DFT results

At the DFT-r2SCAN level, ordered Zr$_{2}$Si$_{0.75}$Ge$_{0.25}$ (space group P422, tetragonal) (remark: without LO-TO splitting) shows an ω$_{max}$(Γ) of 333 1/cm. According to DFT-HSE06, L10 AuPd (space group P4/mmm) has a calculated E$_{g}$ of 0.00 eV. According to DFT-r2SCAN, Sc3Au (space group Pm-3n) has an average volume per atom of 20.8 Å³ per atom. At the DFT-PBEsol level, Au2AgZn4 (space group R-3m) shows an average volume per atom of 16.3 Å³ per atom. At the HSE12s level, Zr$_{2}$VAl$_{3}$ (space group R-3m, rhombohedral) (-2.4% [0001] uniaxial strain) shows a D(E) averaged from about 0.2 eV below to about 0.2 eV above E$_{F}$ of 0.397 states/eV per atom, a spin polarisation of the electronic states near the Fermi level of 27.28 % and a maximum atom-resolved spin moment of 2.242 Bohr magnetons. At the PBEsol+DMFT level, TiPtAuZn (space group I-4m2, tetragonal) shows a max. long-lived d moment (PM state) of 0.221 Bohr magnetons, a largest instantaneous d-shell magnetic moment of 1.622 Bohr magnetons and a mass enhancement m*/m of 1.164. At the DFT (LDA) level, C15 TaV$_{2}$ shows an average volume per atom of 14.3 Å³ per atom. Experimentally, it has a volume of 15.29 Å³/atom (diffraction). At the MS1 level, CaYNi$_{2}$As$_{2}$ (space group P-3m1, trigonal) (remark: doubtful: it includes the strain energy of another functional's geometry) shows a formation energy of -0.96 eV/atom. At the G0W0+BSE level, BaScF$_{5}$ (space group P4/mmm, tetragonal) shows a binding energy of the first direct exciton of 1.791 eV, an optical gap (lowest bright exciton) of 8.004 eV and a refractive index at 589 nm including excitonic effects of 1.670. According to DFT-PBEsol, Sr$_{2}$Au (space group Pnnm, orthorhombic) has a Debye temperature derived from elastic moduli of 135.2 K. At the DFT-r2SCAN level, Nowotny–Juza LiMgAs shows a formation energy of -0.91 eV/atom. According to DFT-PBEsol, Sr2HfS4 (space group I4/mmm) has a reciprocal of the direction-averaged inverse hole effective mass of 0.749 m_0, a Hill-averaged shear modulus G$_{H}$ of 32.03 GPa, an E$_{VRH}$ of 82.76 GPa, an elastic constant C$_{11}$ of 141.8 GPa and an elastic constant C$_{12}$ of 23.24 GPa.